Experimentally, PuTe (Fm-3m) has a volume of 29.09 Å³/atom (diffraction). PuTe (Pm-3m) was studied in GGA-PBEsol, where its V/N equals 26.0 Å³ per atom.
MnAu₂In (Pmmm) was studied in r²SCAN, where its DOS near EF (about ±0.4 eV) equals 0.367 states/eV per atom and its max. atomic spin moment ms equals 4.201 Bohr magnetons.
Within GGA-PBEsol, Zr2Fe2In (P4/mbm) is found to have a DOS near EF (about ±0.2 eV) of 0.946 states/eV per atom, a near-EF spin polarization of -16.88 %, a max. atomic spin moment ms of 1.562 Bohr magnetons, a MCA energy (positive for easy-axis anisotropy) of 0.069 meV atom⁻¹, an E_MCA/V (easy axis positive) of 0.646 MJ/m³ and an orbital moment m_orb of the most strongly magnetic element of 0.056 Bohr magnetons.
Within WC, PtCoNi₂B₄ (Pm) is found to have a DOS near EF (about ±0.2 eV) of 0.505 states/eV per atom.
In the lab, unstrained TiPd3 (Pm-3m) shows a volume of 13.94 Å³/atom (diffraction). Within mBEEF, L12 TiPd₃ (+1.2% (111) biaxial strain) is found to have a V/N of 14.8 Å³ per atom.
Within r²SCAN, ordered Ga₂S₀.₅Te₂.₅ (C2/m) (remark: doubtful: this method may have relaxed the cell to another structure than the given one) is found to have a DOS near EF (about ±0.2 eV) of 0.397 states/eV per atom.
In₂HfBr₂I₄ (C2/m) (+3% biaxial (100) strain at constant perpendicular cell length) was studied in MACE-MPA-0 (machine-learned potential), where its strain-induced change in total energy equals 2.850 meV atom⁻¹ and its mean in-plane normal stress in the tension-positive convention equals 0.307 GPa.
BaAl₂Ga₂O₇ (P6₃/m) (P = 4.5 GPa) was studied in r²SCAN, where its harmonic mean of the directional hole effective masses equals 2.202 m0.
Within GGA-PBEsol, RuC (Immm) is found to have a V/N of 10.3 Å³ per atom.
W₃MnSe₈ (R-3m) was studied in DFT-LDA, where its DOS near EF (about ±0.4 eV) equals 0.569 states/eV per atom, its near-EF spin polarization equals 14.28 % and its max. atomic spin moment ms equals 2.728 Bohr magnetons.
ordered VReS₁.₅Te₂.₅ (P3m1) (with the lattice vectors of Mo₂Re₂S₃Te₅) was studied in HSE, where its theoretical E_gap equals 0.00 eV.
YScN₂ (C2/m) (under uniaxial strain of -4.5% in the [010] direction, other dimensions fixed) was studied in HSE, where its theoretical direct band gap equals 1.363 eV.